Computed values

r²SCAN predicts that tetragonal LaRh2B2P (I4/mmm, no. 139) has an enthalpy of formation of -0.73 eV/atom.

PET-OMat-S (machine-learned potential) gives Y2Ir2Cu (Immm) (remark: without LO-TO splitting) a highest Γ-point phonon frequency of 209 cm⁻¹.

SevenNet-0 (machine-learned potential) predicts that monoclinic Na2HOCl (P2_1/m, no. 11) has an enthalpy of formation of -1.57 eV/atom.

r²SCAN predicts that monoclinic Y10PN (P2/m, no. 10) (+2% biaxial strain in the (001) plane) (remark: without LO-TO splitting) has a highest Γ-point phonon frequency of 370 cm⁻¹.

HSE06 gives hexagonal Zr3VC2N2 (P-6m2, no. 187) a density of electronic states g(E) within roughly 0.2 eV on either side of the Fermi level of 0.329 states/eV per atom.

r²SCAN+D3(BJ)-ATM predicts that monoclinic NaLi2TaO4 (C2/m, no. 12) has a conduction-band effective mass of 1.04 m₀.

LDA gives CoZn2 (P-3m1) a magnetization M of 0.40 μB per atom.

PET-OMat-S (machine-learned potential) predicts that RbWF6 (R-3) has a volume of 17.9 Å^3/atom.

r²SCAN gives tetragonal Rb2GaF5 (P4/mmm, no. 123) a lowest optical phonon frequency at Γ (imaginary shown as negative) of 66.34 cm⁻¹, an orientationally averaged electronic relative permittivity ε_r,∞ of 1.928, a zero-frequency electronic refractive index (directional average) of 1.388 and a birefringence n_∥ − n_⊥ relative to the optic axis of 0.028.

HSE06 predicts that orthorhombic Ti4Si3Pt (Cmmm, no. 65) (on the lattice of Ti4Si3Ge) has a theoretical electronic band gap of 0.00 eV.

r²SCAN predicts that orthorhombic SO2 (Ama2, no. 40) (remark: doubtful: it relaxed to a cell whose proportions differ from the given one's by over 8%) has a volume of 13.7 Å^3/atom. In the lab, SO2 (Aea2) shows a volume of 18.45 Å³/atom (143 K, diffraction).

HISS gives CoPt2Cu (Pmmm) (remark: without LO-TO splitting) a highest Γ-point phonon frequency of 224 cm⁻¹.

LDA gives tetragonal Cu2AgVTe4 (P-42m, no. 111) a S-wave velocity of the polycrystalline material of 1.643 km/s and an elastic Debye temperature θ_D of 186.2 K.

r²SCAN+SOC predicts that tetragonal BaAg2Si2 (I4/mmm, no. 139) has a density of electronic states g(E) within roughly 0.2 eV on either side of the Fermi level of 0.352 states/eV per atom.

HSE06 predicts that tetragonal LaPtAl3 (I4mm, no. 107) has a compression modulus of 97 GPa.

HSE06 gives BaSr2Zn (P4mm) (remark: doubtful) a mean Fermi velocity ⟨v_F⟩ of 2.267 10⁵ m/s.

HSE06 predicts that tetragonal MgCdPb2P4 (I-4, no. 82) has a theoretical electronic band gap of 0.62 eV.

r²SCAN gives trigonal AgIr2Sn2 (P-3m1, no. 164) a phonon-limited basal-plane resistivity at 300 K of 11.32 micro-ohm cm, a c-axis resistivity due to electron-phonon scattering at 300 K of 26.35 micro-ohm cm, an electron-phonon coupling constant λ of 0.435 and an electron mean free path (EMFP) at 300 K of 8.696 nm.

AM05 predicts that orthorhombic Hf2Zr4TiVN4 (Imm2, no. 44) has a density of electronic states g(E) within roughly 0.4 eV on either side of the Fermi level of 0.527 states/eV per atom.

LDA predicts that orthorhombic Mg3CdO4 (Pmmm, no. 47) has an enthalpy of formation of -2.54 eV/atom.

PET-OMat-S (machine-learned potential) gives IrRuCu2Al4 (Cmm2) a G_VRH of 87.80 GPa, a VRH-averaged elastic modulus E of 224.0 GPa, a Poisson's ratio (Hill) of 0.276, a longitudinal sound velocity v_l (polycrystalline) of 5.919 km/s, a S-wave velocity of the polycrystalline material of 3.294 km/s and an elastic Debye temperature θ_D of 458.1 K.

TPSS gives monoclinic SnGe2Si6C (Cm, no. 8) (remark: doubtful: it includes the strain energy of another functional's geometry) an excess enthalpy over a mechanical mixture of Cm Ge3Si6C and Cm Sn3Si6C of -31.47 meV atom⁻¹.

PBEsol gives monoclinic SnSi4Ge2C (Cm, no. 8) (-1.5% biaxial strain in the (001) plane) (remark: doubtful) a strain energy of 3.651 meV atom⁻¹.

AK13 predicts that tetragonal K2NaLiS2 (P-4m2, no. 115) has an orientationally averaged electronic relative permittivity ε_r,∞ of 2.813, a zero-frequency electronic refractive index (directional average) of 1.677 and a birefringence n_∥ − n_⊥ relative to the optic axis of -0.008.

HSE12 predicts that SnSi4C3Ge2 (Cm) (remark: doubtful) has a theoretical direct band gap of 0.561 eV.

r²SCAN gives MgSc2HfO6 (R-3) a theoretical direct band gap of 5.285 eV.

PET-OMat-S (machine-learned potential) predicts that orthorhombic HfTaPt4 (Pmmm, no. 47) has an enthalpy of formation of -0.92 eV/atom.

r²SCANh predicts that Si (Ia-3) (+3% uniaxial strain along [001], other dimensions held) has a strain energy of 9.804 meV atom⁻¹ and a uniaxial stress σ (positive in tension) of 5.817 GPa.

r²SCAN predicts that Ba3CaFeRuO9 (P3m1) (remark: doubtful: two programs disagree under PBEsol) has a magnetization M of 0.40 μB per atom.

HISS gives orthorhombic GaNbO4 (Pnc2, no. 30) (remark: doubtful) an orientationally averaged effective hole mass (harmonic average) of 1.719 m₀.

PET-OMat-S (machine-learned potential) predicts that tetragonal HfNiGe2 (P4/nmm, no. 129) (remark: without LO-TO splitting) has a highest Γ-point phonon frequency of 255 cm⁻¹.

r²SCAN predicts that tetragonal Sc3MoRu2 (P4/mmm, no. 123) has a volumetric mass density of 7.016 g/cm^3, a mean NN distance of 2.763 Å, a cell length a of 3.163 Å, a lattice parameter c of 10.24 Å and a Sc-site bond length averaged over the 8 nearest neighbours of 2.817 Å.